formula	space group	case	experimental value	functional	remark	volume per atom [Å3/atom]
rhombohedral SiSn	R3m, no. 160	-	-	PBE	-	27.9
monoclinic TiCaCl$_{5}$	C2/c, no. 15	-	-	PET-OMat-S (machine-learned potential)	-	27.4
rhombohedral Ag$_{3}$AsSe$_{3}$	R3c, no. 161	-	volume = 23.06 Å³/atom (diffraction)	PBE	-	25.0
cubic NbLi$_{3}$S$_{4}$	P-43m, no. 215	+1.5% isotropic strain within the (001) plane	-	optB88-vdW	-	27.7
rhombohedral Al$_{2}$CuNi	R3m, no. 160	-	-	PET-OMat-S (machine-learned potential)	-	13.4
cubic MoSi$_{2}$	Fm-3m, no. 225	-	MoSi2 (I4/mmm): volume = 13.42 Å³/atom (diffraction)	WC	-	16.5
face-centered cubic Co	-	-	volume = 11.13 Å³/atom (diffraction)	PBE	-	10.9
Zr2CoAuIn	Cmmm	-	-	AM05	-	18.3
LaIr3GeSi	P6/mmm	-4.5% biaxial strain in the (0001) plane	-	PET-OMat-S (machine-learned potential)	-	16.5
hexagonal TeSe	P6$_{3}$mc, no. 186	-	-	SevenNet-0 (machine-learned potential)	doubtful: it relaxed to a cell whose proportions differ from the given one's by over 8%	43.3
orthorhombic Ti$_{2}$AlAuO$_{6}$	Pmm2, no. 25	P = 5 GPa	-	PET-MAD-S 1.6 (machine-learned potential)	-	11.3
Co4GeSi3	R3	-	-	SCAN	-	10.7